DFT results

Task: estimate the DFT (PBEsol) result for VRhZn [P4/nmm] (-1% biaxial strain in the (001) plane).
Answer: atomic volume 13.1 Å^3/atom

Task: estimate the HSE06 hybrid DFT result for ZrFeRhGa [F$\bar{4}$3m].
Answer: atomic volume 14.5 Å^3/atom

Q: What does DFT (PBEsol) give for AuAs3O8 [C2/m] (remark: doubtful: two programs disagree under PBEsol)?
A: The atomic volume is 14.6 Å^3/atom.

Q: What does HSE06 hybrid DFT give for Ca4S3Se [P4/mmm] (at 1.5 GPa)?
A: The atomic volume is 23.3 Å^3/atom.

Q: What does PET-OMAD-S (machine-learned potential) give for Ga$_{7}$P$_{3}$As$_{4}$ [R3m]?
A: The atomic volume is 21.6 Å^3/atom.

Task: estimate the optB88-vdW result for GeS [Pmn2$_{1}$].
Answer: atomic volume 22.1 Å^3/atom
Experimentally, GeS (Pnma) has a volume of 20.54 Å³/atom (diffraction).

Task: estimate the r2SCAN meta-GGA result for SrCaAuSb [F$\bar{4}$3m].
Answer: atomic volume 28.6 Å^3/atom

Task: estimate the PET-OMAD-S (machine-learned potential) result for rock-salt MgSe [Fm-3m].
Answer: atomic volume 20.2 Å^3/atom

Task: estimate the HSE06 hybrid DFT result for V3Pd4 [P6/mmm].
Answer: atomic volume 14.0 Å^3/atom

Q: What does DFT-LDA give for Hf$_{2}$NbAg [P4/mmm]?
A: The atomic volume is 18.4 Å^3/atom.

Q: What does HSE06+D3(BJ) give for Hf$_{2}$TiSSe$_{5}$ [Cm] (at 6 gigapascals)?
A: The atomic volume is 20.1 Å^3/atom.

Task: estimate the r2SCAN+D3(BJ) result for Y$_{2}$In$_{2}$SeS$_{5}$ [Cm].
Answer: atomic volume 25.9 Å^3/atom

Task: estimate the PET-OMat-S (machine-learned potential) result for Sc2Te [I4/mmm] (+3% biaxial strain in the (001) plane).
Answer: atomic volume 23.7 Å^3/atom

Task: estimate the r2SCAN meta-GGA result for Cs3Li2Br5 [Imm2].
Answer: atomic volume 34.3 Å^3/atom

Task: estimate the r2SCAN meta-GGA result for Mg$_{2}$CdTeSe$_{2}$ [Cc].
Answer: atomic volume 29.3 Å^3/atom

Q: What does r2SCAN0 give for Rb$_{2}$InScS$_{4}$ [P$\bar{3}$m1]?
A: The atomic volume is 24.5 Å^3/atom.

Task: estimate the SevenNet-0 (machine-learned potential) result for Cs$_{2}$NaInBr$_{6}$ [Fm$\bar{3}$m].
Answer: atomic volume 37.0 Å^3/atom

Task: estimate the DFT (PBEsol) result for CrMoNi$_{8}$ [P4/m].
Answer: atomic volume 10.8 Å^3/atom

Task: estimate the DFT (PBEsol) result for VNbC [R3m].
Answer: atomic volume 12.4 Å^3/atom

Task: estimate the rMS-RPBEl result for h-ZrRuP [P$\bar{6}$2m].
Answer: atomic volume 15.2 Å^3/atom

Q: What does optPBE-vdW give for Cu$_{2}$HgSnTeSe$_{3}$ [Cm]?
A: The atomic volume is 27.5 Å^3/atom.

Task: estimate the optB88-vdW result for BaCaZnSn [F$\bar{4}$3m].
Answer: atomic volume 32.2 Å^3/atom

Q: What does r2SCAN meta-GGA give for C$_{2}$Si$_{3}$ [C2/m]?
A: The atomic volume is 12.2 Å^3/atom.

Task: estimate the MACE-MPA-0 (machine-learned potential) result for CoCuAl$_{4}$ [R$\bar{3}$m].
Answer: atomic volume 15.5 Å^3/atom